Task: estimate the MACE-MPA-0 (machine-learned potential) result for NiTa2O6 (space group Cmmm) (remark: not the ground state).
Answer: VRH shear modulus G 86.34 GPa, polycrystalline Young's modulus (Hill) 224.4 GPa, ΔE vs. P42/mnm order 45.45 meV/atom, ν (Hill average) 0.299, aggregate compressional wave velocity VP 6.098 km/s and polycrystalline transverse sound velocity 3.263 km/s

Task: estimate the HISS result for FePd8Cu2 (space group C2/m).
Answer: magnetic moment per atom 0.51 μB per atom

Task: estimate the SevenNet-l3i5 (machine-learned potential) result for Sr2Ni3 (space group P-3m1) (remark: without LO-TO splitting).
Answer: highest Γ-point phonon frequency 249 cm⁻¹

Task: estimate the PBEsol+DMFT result for Rh2BiAsS2 (space group P21).
Answer: largest long-lived d-shell local moment in the paramagnetic state 0.012 μ_B and instantaneous d-shell moment (maximum over sites) 1.178 μ_B

Task: estimate the HSE06 result for Fe2IrRh3Pt3 (space group Cm) (remark: not the ground state).
Answer: calculated band-gap energy 0.00 eV

Q: What does r²SCAN+rVV10 give for CS2 (space group Pnma) (remark: doubtful)?
A: The CBM effective mass is 1.44 m_0.

Q: What does BEEF-vdW give for In2HfBr2I4 (space group C2/m) (+1.5% biaxial strain in the (100) plane)?
A: The calculated band-gap energy is 2.13 eV.

Q: What does HSE06+D3 give for C4H6N2Te3 (space group P2_1/c)?
A: The average first-shell bond length around the Te site is 2.082 Å.

Task: estimate the PBEsol result for Co7Pb (space group I4/mmm).
Answer: wavenumber of the lowest-lying optical phonon at the Brillouin zone centre (negative if imaginary) 85.85 cm⁻¹

Task: estimate the r²SCAN result for YScSe2O6F2 (space group Pm) (-0.8% biaxial strain in the (010) plane) (remark: doubtful).
Answer: harmonic average of the effective mass of holes over crystal directions 1.887 m_0

Q: What does PBEsol give for GdSc2ZnN (space group P4/mmm) (at 5 gigapascals)?
A: The cell length a is 4.317 Å, the lattice parameter c is 4.660 Å, the density is 6.244 g cm⁻³, the ⟨dNN⟩ is 2.372 Å, the shortest Sc–X distance (X in the first shell) is 2.158 Å and the largest Sc–ligand distance in the first coordination shell is 2.158 Å.

Task: estimate the r²SCAN result for CoNi3GeSi3 (space group Pm).
Answer: calculated band-gap energy 0.00 eV

Q: What does r²SCAN give for SnGe5Pb2 (space group Pmm2) (-2.25% uniaxial strain along [001])?
A: The atomic volume is 28.4 A^3/atom.

Q: What does HLE17 give for AuCu4In (space group Cmmm)?
A: The density of states within about 0.2 eV of the Fermi energy is 0.267 states/eV per atom.

Q: What does LDA give for C52H46O4 (space group P-1)?
A: The atomic volume is 8.4 A^3/atom.
In experiments on C52H46O4 (P-1), the volume is 9.51 Å³/atom (100 K, diffraction).

Q: What does r²SCAN give for La3Cu4Sn4 (space group I-43m) (on the lattice of La3Cu4Ga4)?
A: The ⟨dNN⟩ is 2.609 Å and the ⟨dNN⟩ (Sn site, 4-fold coordination) is 2.542 Å.

Task: estimate the PBEsol result for UFe4Al (space group F-43m) (remark: doubtful).
Answer: wavenumber of the lowest-lying optical phonon at the Brillouin zone centre (negative if imaginary) -59.32 cm⁻¹

Task: estimate the r²SCANh result for wolframite-type GaTaO4 (ε_biax = +3% in the (001) plane).
Answer: calculated Eg^dir 5.006 eV

Q: What does vdW-DF-cx give for BaCuSn2 (space group Cmcm)?
A: The atomic volume is 27.0 A^3/atom.

Task: estimate the HSE06 result for Mo15Sn2Se19 (space group R-3c) (ε_biax = -3% in the (0001) plane).
Answer: E_strained − E_unstrained 8.225 meV/atom and average in-plane normal stress (+ tensile, − compressive) -2.004 GPa

Q: What does r²SCAN give for Ba3SrRh2O9 (space group P-3m1) (at 3 gigapascals)?
A: The density of states within about 0.4 eV of the Fermi energy is 0.323 states/eV per atom, the spin polarisation near the Fermi level is -91.87 % and the largest local magnetic moment (spin contribution) is 1.109 μ_B.

Task: estimate the MEAM (force field) result for V11Co (space group Immm) (-2.4% uniaxial strain along [001]).
Answer: E_strained − E_unstrained 3.430 meV/atom and axial stress under uniaxial loading (tensile positive) -3.372 GPa

Q: What does PBEsol give for Fe3Ni5 (space group P4/mmm)?
A: The density is 8.974 g cm⁻³, the ⟨dNN⟩ is 2.468 Å, the cell length a is 2.470 Å, the lattice parameter c is 13.98 Å and the ⟨dNN⟩ (Fe site, 12-fold coordination) is 2.471 Å.

Q: What does PBEsol give for NaHg2GaS4 (space group I-42m) (ε_biax = +0.75% in the (001) plane)?
A: The harmonic average of the effective mass of holes over crystal directions is 0.317 m_0, the E_strained − E_unstrained is 0.315 meV/atom and the average in-plane normal stress (+ tensile, − compressive) is 0.271 GPa.

Task: estimate the WC result for CsNaMnH6 (space group F-43m).
Answer: magnetic moment per atom 0.33 μB per atom

Q: What does HSE06 give for CaGdIrPt (space group Amm2)?
A: The largest local magnetic moment (spin contribution) is 6.908 μ_B.

Task: estimate the PBEsol result for Sr2RhNiSi2 (space group P-4m2).
Answer: ΔHf -0.64 eV atom⁻¹

Task: estimate the PBEsol result for BeAg2SnSe4 (space group I-42m) (ε_biax = +2% in the (001) plane).
Answer: density of states within about 0.2 eV of the Fermi energy 0.120 states/eV per atom, E_strained − E_unstrained 3.317 meV/atom and average in-plane normal stress (+ tensile, − compressive) 1.074 GPa

Q: What does optB88-vdW+U give for CaCrF6 (space group R-3m) (at the lattice parameters of SrCrF6)?
A: The magnetic moment per atom is 0.25 μB per atom.

Task: estimate the r²SCAN result for Tl2WBr6 (space group Fm-3m) ((111) biaxial strain, ε∥ = -3%, ε⊥ = 0).
Answer: calculated band-gap energy 0.00 eV

Q: What does mBEEF give for PbCrS2 (space group P4/nmm)?
A: The density of states within about 0.2 eV of the Fermi energy is 0.219 states/eV per atom, the spin polarisation near the Fermi level is 6.10 % and the largest local magnetic moment (spin contribution) is 3.567 μ_B.

Task: estimate the MS1 result for Ti3NiS6 (space group R-3) (+3% uniaxial deformation along [1-100]).
Answer: density of states within about 0.2 eV of the Fermi energy 0.365 states/eV per atom